Calculated properties

compound & symmetry & case & functional & volume [Å³ per atom] & experimental value \\
\hline
PbTiO3 & P4mm & - & GGA-PBEsol & 13 & volume = 12.63 Å³/atom (diffraction) \\
CsCl-type AuLi & - & - & GGA-PBEsol & 14 & - \\
WMoO$_{6}$ & P4cc, #103 & at 2.5 GPa & GGA-PBEsol & 13 & - \\
MgZnTe2 & P-4m2 & - & MACE-MPA-0 (machine-learned potential) & 32 & - \\
GeGa2Te4 & R3m & - & rev-vdW-DF2 & 27 & - \\
NbP & P6$_{3}$/mmc, #194 & started as NiAs type & PET-MAD-S 1.6 (machine-learned potential) & 16 & - \\
Hf$_{2}$VN$_{3}$ & P-3m1, #164 & -2.4% biaxial strain in the (11-20) plane & r²SCAN & 10 & - \\
CrTiNbN$_{3}$ & P-3m1, #164 & +1.2% uniaxial strain along [0001] & PET-OMat-S (machine-learned potential) & 10 & - \\
Ir5CoAl6 & Cmmm & +1% uniaxial strain along [100] & GGA-PBE & 13 & - \\
Ag3Al3AuSb & Pmm2 & - & GGA-PBEsol & 18 & - \\
LaNbO4 & I41/a & -1% biaxial strain in the (001) plane & PET-OMAD-S (machine-learned potential) & 14 & unstrained LaNbO4 (C2/c): volume = 13.95 Å³/atom (diffraction) \\
B2 AlPd & - & -0.8% uniaxial strain along [110] & MEAM (force field) & 13 & - \\
In & I-43d, #220 & - & r²SCAN & 27 & In (I4/mmm): volume = 26.14 Å³/atom (diffraction) \\
HfZrC$_{2}$ & R-3m, #166 & +1.6% biaxial strain in the (11-20) plane & GGA-PBEsol & 13 & - \\
SrRu$_{2}$As$_{2}$ & I4/mmm, #139 & - & LDA & 19 & - \\
Pb$_{3}$Zr$_{2}$TiO$_{9}$ & Amm2, #38 & - & GGA-PBE & 14 & - \\